Simulation summary

Formula, Space group, System, Theory, Remark, Result, observed
hexagonal close-packed ruthenium, -, -, DFT (PBEsol), -, electronic density of states near the Fermi level (within about 0.2 eV) 0.785 states/eV per atom; average Fermi velocity 6.644 10⁵ m/s, -
AgNiAu2, F-43m, on the lattice of Cu2NiAg, DFT (PBE), without LO-TO splitting, highest Γ-point phonon frequency 255 cm^-1, -
AuCu3-type In3Sc, Pm-3m, -1.5% biaxial strain in the (111) plane, DFT (PBEsol), doubtful, average Fermi velocity 5.701 10⁵ m/s, -
Co2FeMn, P4/mmm, -, PET-OMat-S (machine-learned potential), -, B_0 159 GPa, -
Co2LiO4, Imma, -, DFT (PBEsol), not the ground state, ΔE_f -1.21 eV per atom, -
Sr2ZnMoO6, Fm-3m, -2% uniaxial strain along [001], DFT (PBE), -, "elastic strain energy 2.534 meV atom⁻¹; σ (uniaxial, tension positive) -3.061 GPa", -
AlB2-type tantalum diboride, -, +1.5% biaxial strain in the (0001) plane, LAK, -, electronic density of states near the Fermi level (within about 0.2 eV) 0.336 states/eV per atom; average Fermi velocity 8.724 10⁵ m/s; elastic strain energy 7.400 meV atom⁻¹; mean in-plane stress σ_∥ (positive = tensile) 8.088 GPa, -
HfSTe, -, "2D slab, +0.75% biaxial strain in its plane", DFT (PBEsol), without LO-TO splitting, highest Γ-point phonon frequency 301 cm^-1, -
h-boron nitride, -, -, vdW-DF-cx, -, electron band mass 0.46 m_e, -
SrAgNiAs2, I-4m2, -1% biaxial strain in the (001) plane, MACE-MPA-0 (machine-learned potential), without LO-TO splitting, highest Γ-point phonon frequency 187 cm^-1, -
cobalt aluminide, P213, +0.5% uniaxial strain along [001], DFT (PBEsol), -, mean atomic volume 11.8 Å³/atom, -
Si3Ge5, Cm, +0.5% biaxial strain in the (001) plane, PET-OMat-S (machine-learned potential), -, elastic strain energy 0.536 meV atom⁻¹; mean in-plane stress σ_∥ (positive = tensile) 0.740 GPa, -
LaScTa2O8, Cm, -, DFT (PBE), -, mean atomic volume 13.9 Å³/atom, -
tetragonal ruthenium sesquisilicide, -, -1.5% uniaxial strain along [001], DFT (PBEsol), -, average lateral strain 0.433 %, -
Ni3PdPt2Fe2, Pmm2, "-4.5% uniaxial strain along [001], other dimensions held", DFT (PBEsol), -, "electronic density of states near the Fermi level (within about 0.2 eV) 0.881 states/eV per atom; spin polarisation near the Fermi level -57.02 %; maximum local spin moment 2.976 μ_B; elastic strain energy 27.01 meV atom⁻¹; σ (uniaxial, tension positive) -15.72 GPa", -
ordered In0.5Al0.5Sb, P-4m2, +2.4% uniaxial strain along [001], DFT (PBEsol), without LO-TO splitting, highest Γ-point phonon frequency 309 cm^-1, -
nickel disilicide, Fm-3m, -0.75% biaxial strain in the (001) plane, DFT-LDA, -, wavenumber of the lowest-lying optical phonon at the Brillouin zone centre (negative if imaginary) 316.2 cm^-1, -
ordered Mo0.5W0.5N, P-6, -, SevenNet-l3i5 (machine-learned potential), -, ΔE_f -0.21 eV per atom, -
AlScGa2O6, R3, R3 order with 12% unlike pairs, DFT-LDA, doubtful: it includes the strain energy of another functional's geometry, energy measured from that of the R3 ordering with an unlike-pair fraction of 75% 5.761 meV atom⁻¹, -
InSbSTe2, -, 2D slab, HSEsol, -, calculated band gap E_g 0.91 eV, -
scandium oxide, R3m, -, rigid-ion Morse (force field), -, mean atomic volume 12.7 Å³/atom, "Sc2O3 (Ia-3): volume = 11.89 Å³/atom (296 K, diffraction)"
hafnium diselenide, -, 2D slab, DFT (PBEsol), -, valence band maximum below the vacuum level 5.47 eV, -
Au3Fe3O8, R32, -3% biaxial strain in the (0001) plane, DFT (PBE), -, mean atomic volume 12.1 Å³/atom, -
TaSe2, -, "sheet, on the lattice of MoSe2", rev-vdW-DF2, -, work function φ 5.34 eV, -